orthorhombic ScTi5C4N2 in No. 47; r²SCAN; density 4.85 g/cm³; energy above competing phases 71 meV/atom; states at Fermi level 0.16 per eV per atom
tetragonal Ti21N23 in No. 123; GGA-PBEsol; volume 9.5 Å³/atom
hexagonal La3MnAlS7 in No. 173, (10-10) surface; r²SCAN; ionization energy 4.82 eV
monoclinic MnSn3O8 in No. 13, (211) surface; r2SCAN+rVV10; surface energy 1.77 J/m2
orthorhombic AcSnGe in No. 65, (010) surface; r²SCAN; work function 4.48 eV
TiMn in Pm-3m; r²SCAN; theoretical band gap 0.00 eV
monoclinic NbNCl2 in No. 12; r2SCAN+rVV10; net moment 0.00 μB/atom
rhombohedral Ba2MgTeO6 in No. 166; r²SCAN; net moment 0.00 μB/atom
monoclinic Cu3AsSe2S2 in No. 5, (101) surface; r²SCAN; surface energy 0.30 J/m2
orthorhombic Ca2Pd2Ge in No. 64; r2SCAN+rVV10; shear modulus 32 GPa; Young's modulus 84 GPa
cubic Ni2Cd3Ge in No. 227, (100) surface; RPBE (remark: on the Ni2Cd side of (100), C next to Ni, O to Cd and Ni); barrier to splitting gaseous CO2 in RPBE 1.23 eV; transition-state energy for splitting CO2 in RPBE 1.23 eV; energy of CO2's fragments side by side in RPBE 0.45 eV
Sc3GeSe2 in Immm, (105) surface; r²SCAN; surface energy 0.74 J/m2
tetragonal Zn2Ge5N8 in No. 111; HSE; theoretical band gap 2.88 eV
triclinic Ni27Bi15S16 in No. 1; r²SCAN; energy of formation -0.28 eV/atom
Sc2Ni2Cu5 in C2/m; GGA-PBEsol; density 7.42 g/cm³; energy above competing phases -6 meV/atom; states at Fermi level 0.56 per eV per atom
monoclinic CaHf4N6 in No. 10; r²SCAN; volume 13.7 Å³/atom
Zr3Pt2C2 in R-3m; r²SCAN; volume 15.5 Å³/atom
Ti2TaO3 in P-62m; r²SCAN (remark: the magnetic order is undecided); largest atomic moment 0.18 μB; magnetisation 0.00 T; size of the spin polarisation at Fermi level 0.00 %; lead of parallel spins over the best other order 0.0 meV per magnetic atom
hexagonal calcia in No. 194, (11-20) surface; r²SCAN; surface energy 0.88 J/m2; vs experiment: CaO (Fm-3m): mean surface energy 1.31 J/m² (298 K, surface enthalpy)
chalcopyrite Ga2AsP; r²SCAN; volume 21.5 Å³/atom
triclinic Sb8Se9S3 in No. 2; HSE; theoretical least direct gap 1.57 eV
γ-lithium iron dioxide in No. 141; r2SCAN+U; bulk modulus 140 GPa; vs experiment: LiFeO2 (disordered rock salt, Fm-3m): bulk modulus 152.8 GPa (300 K, synchrotron powder XRD)
hexagonal Pt2Te3S in No. 186; r2SCAN+rVV10; energy of formation -0.35 eV/atom
orthorhombic Pt5Sb3 in No. 55, (021) surface; r²SCAN; surface energy 0.42 J/m2
La3Al8C8 in P-3m1, (02-21) surface; r²SCAN; work function 2.39 eV
SrN2 in I4/mmm; r2SCAN+rVV10; bulk modulus 79 GPa; vs experiment: bulk modulus 78 GPa (298 K, synchrotron powder XRD in a diamond-anvil cell)
trigonal Sc7Ti3B12N3Cl in No. 156; r²SCAN; net moment 0.00 μB/atom
orthorhombic BaLa2Sn2Se in No. 59; r2SCAN+rVV10; density 6.10 g/cm³; energy above competing phases 20 meV/atom; cohesive energy 4.79 eV/atom; states at Fermi level 0.55 per eV per atom
monoclinic Ba2LaCeTi2N6 in No. 4, Va(N)⁰, N-rich; r²SCAN; defect formation energy 4.11 eV
hexagonal Ti5Si3C in No. 193, (21-31) surface; r²SCAN; surface energy 2.43 J/m2
RbYS2 in R-3m; HSE; theoretical band gap 3.30 eV; vs experiment: RbYS2 (R-3m): optical gap 4.04 eV (at room temperature, from photoluminescence excitation spectra, on an Eu-doped single crystal)
monoclinic V5S6 in No. 12; r²SCAN; bulk modulus 90 GPa